LDA gives rutile ZnF2 a volume of 11.2 Å³ per atom. Measurements on it find a volume of 11.55 Å³/atom (diffraction).
BLYP gives Ga3Sn (space group Cm) an energy of formation of 0.05 eV per atom.
Stillinger-Weber (force field) predicts that Cd5S3SeTe (space group Imm2) has a volume of 27.0 Å³ per atom.
PBE0 predicts that SnGeSeTe (space group P4mm) (remark: doubtful: the step to a band edge, which was taken from another method's bands, may not hold here) has a computed smallest direct gap of 0.913 eV.
HSE06@PBE predicts that ZnSn3O4 (space group I4mm) has a computed smallest direct gap of 2.607 eV.
PBE gives AgAlTe2 (space group P-4m2) (under 1 GPa pressure) a computed band gap of 0.59 eV. In experiments on AgAlTe2 (chalcopyrite, I-42d) at ambient pressure, the band gap is 2.27 eV (300 K).
PBE predicts that Ta2W3MoN6 (space group Amm2) has a density of states within about 0.4 eV of the Fermi level of 0.453 states/eV per atom.
PW91 gives AuInAs2 (space group P4/mmm) (remark: doubtful: it includes the strain energy of another functional's geometry) an energy of formation of 0.27 eV per atom.